First-principles data

Si8C7Ge (Pm), Ga substituting for Si (site 1 of 8), 1 in 16 by PBE → a-axis lattice constant 7.700 Å, b 3.135 Å, lattice parameter c 7.737 Å, average nearest-neighbor distance at the 4-coordinate dopant site 2.070 Å, change in cell volume per atom 0.970 %
TiSi (Cmmm, #65) by PBEsol → a-axis lattice constant 3.623 Å, b 4.109 Å, lattice parameter c 3.792 Å
hexagonal GaTe (P63/mmc) by PBE+D3(BJ) → a-axis lattice constant 4.073 Å, lattice parameter c 16.65 Å, volumetric mass density 5.478 g/cm³, mean nearest-neighbour distance 2.563 Å, average interlayer spacing 8.327 Å; vs lab value: a = 4.06, c = 16.96 Å (GaS type); GaTe (monoclinic, C2/m): density 5.44 g/cm³
CuInS2 (P3m1) by PBE → a-axis lattice constant 3.948 Å, lattice parameter c 6.512 Å, volumetric mass density 4.582 g/cm³, mean nearest-neighbour distance 2.377 Å, smallest interatomic separation 2.329 Å; vs lab value: CuInS2 (chalcopyrite, I-42d): density 4.75 g/cm³
zinc-blende CdTe (F-43m, #216) by r²SCAN → a-axis lattice constant 6.563 Å; vs lab value: a = 6.477 Å
gamma-P3N5 (Imm2, #44), tin dopant on a phosphorus site (5-fold site), 1-in-12 replacement by PBE → a-axis lattice constant 2.696 Å, b 13.15 Å, lattice parameter c 4.607 Å, average nearest-neighbor distance at the 5-coordinate dopant site 2.029 Å, change in cell volume per atom 5.900 %
InScZnO4 (R3m) by PBEsol → a-axis lattice constant 3.395 Å, lattice parameter c 26.38 Å, volumetric mass density 5.471 g/cm³, mean nearest-neighbour distance 2.025 Å, smallest interatomic separation 1.960 Å
BSb, germanium dopant on a boron site in a sheet, 1-in-16 replacement by PBE → a-axis lattice constant 3.747 Å, thickness d from the bottommost to the topmost atom 1.658 Å, average nearest-neighbor distance at the 3-coordinate dopant site 2.678 Å, ΔA_atom/A_atom 0.531 %